DFT results

## Fe₆PtPd₅ [No. 123], -2.4% uniaxial strain along [100]
r²SCAN results
net magnetization: 1.72 μ_B/atom

## α-AlPO₄, at 10 GPa
PET-OMat-S (machine-learned potential) results
volume per atom: 11.1 Å3/atom
measured: AlPO4 (P3221) at ambient pressure: volume 12.88 Å³/atom (298 K, diffraction)

## CaGa2As2 [R-3m], +2% uniaxial strain along [11-20], other dimensions held
GGA-PBE results
remark: without LO-TO splitting
highest Γ-point phonon frequency: 259 1/cm

## HgZn3S4 [P3m1], +1.5% biaxial strain in the (0001) plane
LDA results
hole eff. mass (directional harmonic avg.): 0.351 m_e

## Ta₂O₅ [No. 65], +3% uniaxial strain along [100]
GGA-PBE results
a: 3.987 Å
unit cell dimension b: 12.95 Å
c lattice constant: 3.886 Å
ρ: 7.312 g/cm^3
average nearest-neighbour interatomic distance: 1.961 Å
smallest first-neighbour distance of oxygen: 1.916 Å
measured: unstrained Ta2O5 (rhombic): density 8.2 g/cm³

## Lu2GaAlO6 [R3]
PBE+D3 results
electron band mass: 0.38 m_e

## Se [No. 12]
LDA results
remark: doubtful
density of states within about 0.2 eV of the Fermi energy: 0.237 states/eV per atom

## CoSi [No. 194]
WC results
density of states within about 0.2 eV of the Fermi energy: 0.492 states/eV per atom
total energy with respect to the P213 structure: 254.5 meV atom⁻¹

## CsSnIBr₂ perovskite [No. 123], -1% uniaxial strain along [110]
r²SCAN results
calculated bandgap: 0.44 eV
measured: unstrained CsSnIBr2 (alloy, Pm-3m): band gap 1.62 eV (diffuse reflectance)

## LaYSc₂O₆ [No. 164], +2.25% biaxial strain in the (0001) plane, other dimensions held
LDA results
calculated bandgap: 3.18 eV

## cubic BaSnO₃, -0.75% uniaxial strain along [110]
PET-OMat-S (machine-learned potential) results
volume per atom: 14.6 Å3/atom
measured: unstrained BaSnO3 (Pm-3m): volume 13.87 Å³/atom (diffraction)

## TaWMo₂S₈ [No. 25]
LDA results
density of states within about 0.4 eV of the Fermi energy: 0.220 states/eV per atom

## Ga₄AlAs₂Sb₃ [No. 160]
GGA-PBE results
remark: doubtful
density of states within about 0.2 eV of the Fermi energy: 0.030 states/eV per atom

## HfZr₃O₈ [No. 65]
HSE06@PBE results
calculated bandgap: 5.62 eV

## CoNiCu [No. 156]
GGA-PBE results
density of states within about 0.2 eV of the Fermi energy: 1.122 states/eV per atom
average Fermi velocity: 2.913 10⁵ m/s
spin polarisation near the Fermi level: -69.03 %
largest local spin magnetic moment μ_spin: 1.654 Bohr magnetons

## face-centered cubic Ir
r²SCAN results
density of states within about 0.2 eV of the Fermi energy: 0.838 states/eV per atom
average Fermi velocity: 8.433 10⁵ m/s

## MoVN₂ [No. 123], at 2.5 GPa
PBE+SOC results
density of states within about 0.2 eV of the Fermi energy: 0.753 states/eV per atom

## K₄SbTaO₆ [No. 143], -4.5% uniaxial strain along [0001]
GGA-PBE results
strain energy: 13.93 meV atom⁻¹
uniaxial normal stress (compression negative): -5.895 GPa

## Zr₆TaNi₆B₈ [No. 175]
GGA-PBE results
a: 9.275 Å
c lattice constant: 3.353 Å

## YIn₂BN₄ [No. 139]
GGA-PBEsol results
remark: doubtful
hole eff. mass (directional harmonic avg.): 0.522 m_e

## CsCl-type LiAg, +2% uniaxial strain along [110], other dimensions held
GGA-PBEsol results
calculated bandgap: 0.00 eV

## YSc4InN6 [Amm2], +2.4% biaxial strain in the (001) plane
MACE-MPA-0 (machine-learned potential) results
volume per atom: 14.6 Å3/atom

## Pb₂SnNbO₆ [No. 123]
LDA results
density of states within about 0.2 eV of the Fermi energy: 0.371 states/eV per atom

## WAs [No. 109]
r²SCAN results
ΔHf: 0.15 eV atom⁻¹

## CdCl2-type CoCl₂, +1.6% uniaxial strain along [11-20]
rVV10 results
c lattice constant: 16.99 Å
ρ: 3.433 g/cm^3
average nearest-neighbour interatomic distance: 2.443 Å
smallest first-neighbour distance of chlorine: 2.443 Å
longest Cl–X distance (X = first-shell neighbor): 2.467 Å
mean transverse normal strain: -0.501 %
measured: unstrained CoCl2 (CdCl2 type, R-3m): a = 3.553, c = 17.41 Å (298 K); unstrained CoCl2 (hexagonal, R-3m): density 3.36 g/cm³ (298 K)

## Ta₂Nb₂WGe₅ [No. 166]
GGA-PBEsol results
ΔHf: 0.13 eV atom⁻¹

## GeSi2N4 [Pm]
GFN1-xTB (tight binding) results
electron band mass: 0.88 m_e

## RhPt [No. 166], -3% biaxial strain in the (10-10) plane
LDA (VWN) results
density of states within about 0.2 eV of the Fermi energy: 1.534 states/eV per atom
average Fermi velocity: 4.541 10⁵ m/s

## SiO2 [P6222]
rigid-ion Morse (force field) results
remark: without LO-TO splitting
highest Γ-point phonon frequency: 1077 1/cm
measured: SiO2 (P42/mnm): highest zone-centre phonon 966.2 cm⁻¹ (Raman)

## YCoGe₅ [No. 123]
PET-OMat-S (machine-learned potential) results
volume per atom: 18.0 Å3/atom

## InAl₂P₃ [No. 25], +2% uniaxial strain along [010]
GFN1-xTB (tight binding) results
strain energy: 2.347 meV atom⁻¹
uniaxial normal stress (compression negative): 1.649 GPa

## WMoSe4 [P-6m2], +1% biaxial strain in the (0001) plane
rev-vdW-DF2 results
εzz (z normal to the (0001) plane): -0.481 %